First-principles data

tetragonal CaIr₂In₂ (I4/mmm), uniaxial strain ∥ [001]: +1%
functional: r2SCAN
volume per atom: 21.7 Å^3/atom

CaCu5-type lanthanum pentanickel (P6/mmm)
functional: LDA
DOS near E_F (about ±0.2 eV): 1.206 states/eV per atom
max. atomic spin moment m_s: 0.000 μ_B

monoclinic CsLiTeBr₄Cl₂ (C2)
functional: HSE06
remark: doubtful
hole eff. mass (directional harmonic avg.): 4.530 mₑ

V2Rh2GaAl (P-6m2)
functional: HSE06
DOS near E_F (about ±0.2 eV): 0.312 states/eV per atom

orthorhombic In₈As₃Sb₅ (C222), uniaxial [100] strain of -2.4%, laterally clamped
functional: PET-OMat-S (machine-learned potential)
ΔE vs. the undeformed cell: 7.211 meV atom⁻¹
uniaxial stress (tension positive): -3.599 GPa

trigonal GaAl₂As₃ (P3m1)
functional: GLLB-SC
hole eff. mass (directional harmonic avg.): 0.211 mₑ

tetragonal Cr₄Al (I4/m)
functional: PBEsol
DOS near E_F (about ±0.2 eV): 0.636 states/eV per atom
arithmetic mean of the Voigt and Reuss shear moduli: 127.3 GPa
modulus of elasticity (Hill average): 323.7 GPa
C11: 408.7 GPa
C12: 143.2 GPa
C13: 149.4 GPa

Ti4Si5Ge3 (Cm), on the lattice of Zr4Si5Ge3
functional: rMS-RPBEl
DOS near E_F (about ±0.4 eV): 0.418 states/eV per atom

orthorhombic Co₆CdCu₂Si₃ (Cmmm)
functional: PBEsol
lowest ω_opt(Γ) (< 0 if imaginary): 128.4 cm^-1

orthorhombic RuPd₄PtSi₃ (Amm2)
functional: PBEsol
Debye characteristic temperature from elastic data: 339.3 K

tetragonal YbMn₂Ge₂ (I4/mmm)
functional: LDA+SOC
remark: not the ground state; 4f moments left out
DOS near E_F (about ±0.2 eV): 0.738 states/eV per atom
max. atomic spin moment m_s: 2.342 μ_B
maximum on-site orbital magnetic moment (absolute value): 0.023 μ_B
experiment: ordered moment = 3.03 μB (powder, for Mn, 10 K, neutron diffraction)

rhombohedral Na₃Ag₃As₂ (R3̄m)
functional: PBEsol
volume per atom: 22.6 Å^3/atom